Simulation summary

Task: estimate the r2SCAN result for AmPt (Cmcm, no. 63).
Answer: interband ε2 (3 eV) 16 and interband ε2 (5 eV) 7.9

Q: What does r2SCAN+rVV10 give for Sc5Bi4 (I4/m)?
A: The resistivity times mean free path along worst axis is 152 ×10⁻¹⁶ Ω m² and the spin polarisation of current is 33 %.

Task: estimate the r2SCAN+U result for orthorhombic perovskite SmFeO3.
Answer: volume 11.7 Å³ per atom
Experimentally, it has a volume of 11.64 Å³/atom (296 K, diffraction).

Q: What does r2SCAN give for YCrB4-type YbAlB4?
A: The interband ε2 (0.5 eV) is 51, the interband ε2 (0.75 eV) is 28, the interband ε2 (1 eV) is 41, the interband ε2 (1.25 eV) is 25, the interband ε2 (1.5 eV) is 15 and the interband ε2 (2 eV) is 11.

Task: estimate the r2SCAN result for BaSr2Ga4 (Immm, no. 71).
Answer: interband ε2 (3 eV) 10 and interband ε2 (5 eV) 5.6

Task: estimate the r2SCAN result for YNi4ZnAl2 (R-3m, no. 166).
Answer: colour CIELAB (L*) 82, colour CIELAB (a*) 0.00, colour CIELAB (b*) 7 and colour CIELAB (C*) 7

Task: estimate the r2SCAN+rVV10 result for LiAg2PdBr6 (P1, no. 1).
Answer: electron density of states mass 2.6 m_e, effective density of conduction states at 300 K 1.1e+20 per cm³, distance to the next conduction band of its spin 0.13 eV, hole mass 4.1 m_e, hole density of states mass 5.0 m_e and effective density of valence states at 300 K 2.8e+20 per cm³

Q: What does r2SCAN+rVV10 give for As2OS2 (P-1, no. 2)?
A: The energy above hull is 66 meV/atom, the cohesive energy is 3.51 eV/atom and the density is 3.81 g/cm³.